First-principles data

[DFT (PBEsol)] Au3Sn [#187]: near-Fermi-level density of states (DOS, window half-width ≈ 0.2 eV) = 0.314 states/eV per atom, Fermi-surface average of vF = 11.36 10⁵ m/s
[DFT (PBEsol)] Ti2Te3S, sheet, +3% biaxial strain in its plane: strain-induced change in total energy = 11.58 meV/atom, avg. in-plane σ2D (tension > 0) = 1.735 N/m
[DFT (PBE)] AgCu3Ni2Sn2 [Pm], +2% biaxial strain in the (001) plane, other dimensions held: calculated energy band gap = 0.00 eV
[DFT (PBEsol)] zircon-type ScPO4 [I41/amd], -1.5% uniaxial strain along [110]: strain-induced change in total energy = 0.893 meV/atom, stress along the uniaxial loading direction (positive for tension) = -1.702 GPa
[DFT (PBE)] TaNbVN3 [#174], biaxially strained by -4.5% in the (0001) plane, cell otherwise fixed: mean distance to the closest neighbouring atom = 2.004 Å, distance from vanadium to the closest atom in its first coordination shell = 2.033 Å, longest center-to-vertex distance in the V coordination polyhedron = 2.033 Å
[HSE06@PBE] GeSi3O8 [#5], -0.75% biaxial strain parallel to (001): calculated energy band gap = 6.60 eV
[Stillinger-Weber (force field)] Cd10SSe9 [#8], [010]–[100] shear strain: +3%: strain-induced change in total energy = 2.656 meV/atom, tangential stress = 1.002 GPa
[MACE-MPA-0 (machine-learned potential)] LuAuAl [#216]: formation enthalpy = -0.62 eV/atom
[r2SCAN+D3(BJ)] rock-salt BaSe [Fm-3m], at 0.5 GPa: volume per atom = 36.1 Å^3/atom [experimental value: BaSe (Fm-3m) at ambient pressure: volume = 35.94 Å³/atom (diffraction)]
[DFT (PBE)] SiC [#44]: density ρ = 3.118 g/cm3, mean distance to the closest neighbouring atom = 1.792 Å, lattice parameter along the a axis = 2.806 Å, b lattice parameter = 3.108 Å, cell length c = 24.48 Å, mean bond length between the C site and its 4 nearest neighbours = 1.800 Å [experimental value: SiC (4H, P63mc): density = 3.2 g/cm³]
[MACE-MPA-0 (machine-learned potential)] ZnSnPSb [#25]: volume per atom = 27.5 Å^3/atom
[PET-OMAD-S (machine-learned potential)] rock-salt TiN [Fm-3m], +1.8% shear strain between [110] and [001]: frequency of the lowest Γ-point optical mode (negative values denote imaginary frequencies) = 532.6 1/cm
[PET-OMAD-S (machine-learned potential)] Bi8Se3S [#156]: Hill shear modulus = 14.02 GPa, polycrystalline Young's modulus (Hill) = 38.18 GPa, elastic stiffness c11 = 65.88 GPa, elastic stiffness c12 = 33.74 GPa, elastic stiffness c13 = 38.05 GPa, elastic stiffness c33 = 61.42 GPa
[DFT (PBEsol)] GaAlN2 [P3m1], +2% biaxial strain in the (11-20) plane, other dimensions held: frequency of the lowest Γ-point optical mode (negative values denote imaginary frequencies) = 181.4 1/cm, mean high-frequency relative permittivity = 5.277, mean long-wavelength refractive index = 2.297 [experimental value: Al0.5Ga0.5N (alloy, P63mc): electronic permittivity = 4.4 (film, in the basal plane, infrared ellipsometry)]
[r2SCAN meta-GGA] WTi2VS8 [#35], +3.6% biaxial strain parallel to (001): near-Fermi-level density of states (DOS, window half-width ≈ 0.4 eV) = 0.589 states/eV per atom, strain-induced change in total energy = 26.89 meV/atom, mean in-plane stress σ∥ (positive = tensile) = 6.060 GPa
[PET-OMat-S (machine-learned potential)] TiVW2 [P2/m]: frequency of the lowest Γ-point optical mode (negative values denote imaginary frequencies) = 121.3 1/cm